DFT results

ordered Sn0.25Ge0.25Si0.5N (space group I-4) was studied in LDA, where its E_f equals -0.50 eV per atom.
Within RPBE, GeO6Zr2 (space group C2) is found to have an E_f of -2.56 eV per atom.
Within r²SCAN+D4, MgHgS2 (space group P-4m2) is found to have an E_f of -0.97 eV per atom.
GeHfO3 (space group I4/m) was studied in PBEsol, where its E_f equals -2.47 eV per atom.
NbRu2Ti (space group Fm-3m) was studied in PBEsol, where its E_f equals -0.46 eV per atom.
B2NAs (space group P-3m1) was studied in r2SCAN (remark: doubtful: it includes the strain energy of another functional's geometry), where its E_f equals -0.02 eV per atom.
lithium chloride (space group I4/mmm) was studied in PET-OMAD-S (machine-learned potential) (remark: doubtful: it includes the strain energy of another functional's geometry), where its E_f equals -1.82 eV per atom. Experimentally, LiCl (cubic, Fm-3m) has a formation enthalpy of -408 kJ/mol.
Al3AsP2 (space group Cc) was studied in r2SCAN (remark: doubtful: it includes the strain energy of another functional's geometry), where its E_f equals -0.71 eV per atom.
Within optB88-vdW, AlB3N4 (space group Imm2) is found to have an E_f of -1.04 eV per atom.
Within r2SCAN, NaBiHf2O6 (space group Fm-3m) is found to have an E_f of -2.78 eV per atom.
ordered YSc0.5In0.5N2 (space group C2/m) was studied in PBE, where its E_f equals -1.23 eV per atom.
Within LDA, CdMgSe2 (space group P3m1) is found to have an E_f of -0.89 eV per atom.
ClF6K2Pb (space group Fm-3m) was studied in TPSS (remark: doubtful: it includes the strain energy of another functional's geometry), where its E_f equals -1.89 eV per atom.
Within MACE-MPA-0 (machine-learned potential), lutetium pyrosilicate (space group Fd-3m) is found to have an E_f of -3.31 eV per atom.
Within PET-OMat-S (machine-learned potential), ordered Mg0.2Hg0.2Cd0.6S (space group R3m) is found to have an E_f of -0.69 eV per atom.
AgAuMgSn (space group F-43m) was studied in SCAN, where its E_f equals -0.24 eV per atom.
ordered Ge0.9Si0.1 (space group R3m) was studied in PBE+D3(BJ) (remark: doubtful: it includes the strain energy of another functional's geometry), where its E_f equals 0.02 eV per atom.
Within LDA, HfSeTe (space group P3m1) is found to have an E_f of -1.09 eV per atom.
Within PBE, C2CrNb (space group R-3m) is found to have an E_f of -0.22 eV per atom.
Within PBE, ordered Hf0.5Ti0.5O2 (space group P21/m) is found to have an E_f of -3.23 eV per atom. As measured, HfTiO4 (orthorhombic alpha-PbO2 type, disordered, Pbcn) has a formation enthalpy of -2034 kJ/mol (powder, 298 K, oxide-melt solution calorimetry with tabulated oxide enthalpies).
Within rev-vdW-DF2, AlB3N2P2 (space group Pmm2) is found to have an E_f of -0.27 eV per atom.
Within PET-MAD-S 1.6 (machine-learned potential), AsBrCaSr (space group P4/mmm) is found to have an E_f of -1.78 eV per atom.
CuInPb2 (space group P4/mmm) was studied in MACE-MPA-0 (machine-learned potential), where its E_f equals 0.24 eV per atom.
SbB3N4 (space group P-6m2) was studied in MACE-MPA-0 (machine-learned potential) (remark: doubtful: it includes the strain energy of another functional's geometry), where its E_f equals 1.11 eV per atom.
Within PBE, MnRu3Si3 (space group Pnma) is found to have an E_f of -0.46 eV per atom.
AlLa2O6Ru (space group P4/mmm) was studied in PBE, where its E_f equals -2.66 eV per atom.
Within LAK, Si4Ta3Zr (space group Pm) is found to have an E_f of -0.49 eV per atom.
ordered AlTe0.375Se0.375S0.25 (space group Pm) was studied in rSCAN (remark: doubtful: it includes the strain energy of another functional's geometry), where its E_f equals -0.72 eV per atom.
Within optB86b-vdW, HfZrO4 (space group Cmmm) (remark: doubtful: it includes the strain energy of another functional's geometry) is found to have an E_f of -3.70 eV per atom.
S5SeZr3 (space group P3m1) was studied in LDA (remark: doubtful: it includes the strain energy of another functional's geometry), where its E_f equals -1.64 eV per atom.
Within PET-MAD-S 1.6 (machine-learned potential), ordered Mg0.2Zn0.8S (space group I-4m2) is found to have an E_f of -1.15 eV per atom.
Within PBE, Fe3Pt2Pd3 (space group P-4m2) is found to have an E_f of -0.12 eV per atom.